Simulation summary

HSE06 hybrid DFT predicts that CaMg$_{5}$AlGa in C2/c has a mean atomic volume of 23.7 Å3/atom.
r2SCAN meta-GGA gives Li2Ta2Se3S in P3m1 a mean atomic volume of 17.5 Å3/atom.
MS-B86bl gives ZrRuSi in P$\bar{6}$2m a mean atomic volume of 15.9 Å3/atom. In experiments on it, the volume is 15.78 Å³/atom (diffraction).
HSE06 hybrid DFT gives Li$_{4}$OBr$_{2}$ in I4/mmm (+2% biaxial strain in the (110) plane) a mean atomic volume of 15.5 Å3/atom.
r2SCAN meta-GGA predicts that Ba$_{2}$Zn$_{7}$Al in P$\bar{4}$m2 has a mean atomic volume of 22.1 Å3/atom.
HSE06 hybrid DFT gives ZnGa$_{2}$S$_{2}$TeSe in P1 (+0.8% uniaxial strain along [001]) a mean atomic volume of 24.5 Å3/atom.
r²SCAN+D3(BJ)-ATM gives C$_{4}$H$_{10}$N$_{4}$Se$_{2}$ in P2$_{1}$/c a mean atomic volume of 10.5 Å3/atom.
PET-OMat-S (machine-learned potential) predicts that UNi$_{2}$P$_{2}$ in I4/mmm (+2.25% uniaxial strain along [110]) has a mean atomic volume of 14.0 Å3/atom.
DFT (PBEsol) gives GdAu2Pb in Fm-3m a mean atomic volume of 22.1 Å3/atom.
DFT-LDA predicts that BaPdZn$_{3}$ in Pm$\bar{3}$m (at 6 GPa) has a mean atomic volume of 20.1 Å3/atom.
DFT (PBEsol) gives MnB4 in Immm a mean atomic volume of 7.2 Å3/atom. Experiment gives MnB4 (C2/m) a volume of 7.33 Å³/atom (diffraction).
rev-vdW-DF2 predicts that S in Pnnm has a mean atomic volume of 25.2 Å3/atom. As measured, it has a volume of 26.05 Å³/atom (diffraction).
SG4 predicts that SrH$_{4}$O$_{2}$Br$_{2}$ in C2/m has a mean atomic volume of 21.2 Å3/atom.
DFT (PBEsol) gives Mn$_{2}$FeCo in Amm2 a mean atomic volume of 10.1 Å3/atom.
DFT (PBEsol) gives hexagonal La2O3 in P-3m1 (-2% biaxial strain in the (11-20) plane) a mean atomic volume of 15.6 Å3/atom. Experiment gives unstrained La2O3 (Ia-3) a volume of 18.62 Å³/atom (diffraction).
EAM (force field) predicts that WCu$_{8}$ in I4/mmm (remark: doubtful: it relaxed to a cell whose proportions differ from the given one's by over 8%) has a mean atomic volume of 13.1 Å3/atom.